r²SCAN predicts that triclinic LiHC$_{2}$O$_{2}$ in P$\bar{1}$ has a static dielectric constant κ of 4.4.

r²SCAN gives monoclinic WO$_{2}$(SeO$_{3}$) in Cc a static dielectric constant κ of 29.8.

As measured, Ta2O5 (β) has a static permittivity of 24 (292 K, at 1 kHz). r²SCAN predicts that orthorhombic ditantalum pentoxide in Pbam has a static dielectric constant κ of 12.7.

r2SCAN and r2SCAN+rVV10 gives Al(OH)2Br·2H2O in C2/c a static dielectric constant κ of 4.9.

r2SCAN and r2SCAN+rVV10 gives K2CaZr(C2O4)4·8H2O in I-4 a static dielectric constant κ of 5.1.

r2SCAN and r2SCAN+rVV10 predicts that cubic Ag$_{3}$VSe$_{4}$ (silver vanadium selenide) in P$\bar{4}$3m has a static dielectric constant κ of 6.8.

r²SCAN gives Cu2SiSeS2 in Imm2 a static dielectric constant κ of 10.7.

r²SCAN gives ilmenite-type zinc tin trioxide a static dielectric constant κ of 13.8.

r2SCAN+U and HSE06 predicts that La2ScTiO6 in P21/c has a static dielectric constant κ of 26.3.

r²SCAN predicts that trigonal CaIr$_{2}$P$_{2}$ (calcium iridium phosphide) in P3$_{2}$21 has a static dielectric constant κ of 44.8.

In the lab, GdCrO3 (Pnma) shows a static permittivity of 27.1 (polycrystal, impedance spectroscopy). r2SCAN+U and HSE06 gives perovskite gadolinium orthochromite a static dielectric constant κ of 17.0.

r²SCAN predicts that tetragonal ordered BeSn$_{0.5}$Ge$_{0.5}$As$_{2}$ in I$\bar{4}$ has a static dielectric constant κ of 12.8.